Computed values

hybrid DFT (HSE06) run on trigonal ordered In₀.₅Ga₀.₂₅Al₀.₂₅N (space group P3m1) finished: calculated band gap = 1.55 eV
WC run on orthorhombic WRu₄Al₃ (space group Pmmm) finished: DOS within ~0.2 eV of EF = 0.455 states/eV per atom
MACE-MPA-0 (machine-learned potential) run on CaGe4O9 (space group C2), -0.5% biaxial strain in the (010) plane finished: strain-induced change in total energy = 0.416 meV/atom, avg. in-plane stress (+ = tension) = -1.060 GPa
hybrid DFT (HSE06) run on rhombohedral ordered ZnSn₀.₅Si₀.₅O₃ (space group R3) finished: lowest optical-branch frequency at the BZ center (negative for an imaginary mode) = 114.4 cm⁻¹
DFT-PBEsol run on orthorhombic TiNb₂Mo₃ (space group Cmm2) finished: DOS within ~0.2 eV of EF = 0.988 states/eV per atom, Hill-averaged shear modulus GH = 73.87 GPa, Hill-averaged Young's modulus = 198.1 GPa, Poisson's ratio (Voigt–Reuss–Hill average) = 0.341, longitudinal wave velocity of the polycrystalline aggregate = 5.843 km s⁻¹, transverse sound velocity vt of the polycrystalline aggregate = 2.871 km s⁻¹
DFT (r2SCAN) run on rhombohedral LiInO₂ (lithium indium oxide) (space group R3̄m) finished: atomic volume = 10.9 Å3/atom
HISS run on orthorhombic LaBr₂Cl (space group Cmcm) finished: elastic-constant Debye temperature TD = 128.9 K
PBEsol+D3(BJ) run on tetragonal CsZn₄P₃ (space group P4/mmm), +1.2% uniaxial strain along [001] finished: atomic volume = 19.6 Å3/atom [measured: unstrained CsZn4P3 (P4/mmm): volume = 21.56 Å³/atom (200 K, diffraction)]
LDA+U run on rhombohedral CaZnAsCl (space group R3̄m) finished: atomic volume = 21.6 Å3/atom
PBEsol+DMFT run on MoTeS4 (space group P2/m), +1% biaxial strain in the (100) plane finished: maximum PM-phase persistent d-shell moment = 1.742 μ_B, max. instantaneous d moment = 2.350 μ_B
PET-MAD-S 1.6 (machine-learned potential) run on orthorhombic Hf₂TaIrO₈ (space group Cmm2) finished: lowest optical-branch frequency at the BZ center (negative for an imaginary mode) = 59.43 cm⁻¹, average κL at room temperature = 11.71 W/m-K, average κL at room temperature (isotopically pure) = 11.74 W/m-K
hybrid DFT (HSE06) run on CsCl-type iron monosilicide, -1% biaxial strain in the (110) plane (remark: without LO-TO splitting) finished: highest-frequency Γ mode without LO–TO splitting = 360 cm⁻¹ [measured: unstrained FeSi (cubic, P213): highest zone-centre phonon = 466 cm⁻¹ (single crystal, 20 K, infrared reflectivity with Kramers-Kronig analysis)]
hybrid DFT (HSE06) run on rhombohedral Na₂TiTeO₆ (space group R3), -2.4% biaxial strain in the (0001) plane, other dimensions held finished: mean nearest-neighbor separation = 1.967 Å, shortest Ti nearest-neighbour distance = 1.894 Å, distance from Ti to its farthest first-shell neighbor = 2.005 Å
DFT (r2SCAN) run on tetragonal Sc₃Pd₂Ni (space group P4/mmm), -3% uniaxial strain along [110], other dimensions held finished: lowest optical-branch frequency at the BZ center (negative for an imaginary mode) = 76.41 cm⁻¹
rMS-RPBEl run on hexagonal SrNiP (space group P6̄m2), on the lattice of SrPtP finished: DOS within ~0.2 eV of EF = 0.729 states/eV per atom, average band velocity magnitude at EF = 3.874 10⁵ m/s
DFT (r2SCAN) run on tetragonal W₂VSi₂ (space group P4/mbm) finished: basal-plane resistivity due to electron-phonon scattering at room temperature = 78.56 μΩ cm, c-axis resistivity due to electron-phonon scattering at room temperature = 109.5 μΩ cm, electron-phonon coupling constant λ = 1.114, electronic mean free path ℓ at room temperature = 1.733 nm
SevenNet-0 (machine-learned potential) run on cubic MgRuRhSi (space group F4̄3m) finished: lowest optical-branch frequency at the BZ center (negative for an imaginary mode) = 100.3 cm⁻¹
r2SCAN+D3(BJ)-ATM run on orthorhombic YAgSSe (space group Cmm2) finished: me* = 0.39 m_e
MGGAC run on orthorhombic AgAuCuSbSe₄ (space group P222), on the lattice of AgAuCuSbTe4 finished: DOS within ~0.2 eV of EF = 0.896 states/eV per atom
DFT-PBEsol run on Ca4PSbBr2 (space group P2/m) (remark: doubtful) finished: me* = 0.39 m_e
HSE06+D3 run on orthorhombic LuScTe₂BrCl (space group Pmm2), +3% biaxial strain in the (001) plane, other dimensions held finished: calculated band gap = 1.62 eV
hybrid DFT (HSE06) run on hexagonal ordered SrAgP₀.₅As₀.₅ (space group P6̄m2), at 2 GPa finished: calculated minimum direct band gap = 0.711 eV
PET-OMAD-S (machine-learned potential) run on tetragonal Li₂TlAlSe₄ (space group I4̄), -3% biaxial strain in the (001) plane finished: atomic volume = 24.1 Å3/atom
hybrid DFT (HSE06) run on trigonal SnGeSi (space group P3m1), -1% biaxial strain in the (0001) plane finished: lowest optical-branch frequency at the BZ center (negative for an imaginary mode) = 48.66 cm⁻¹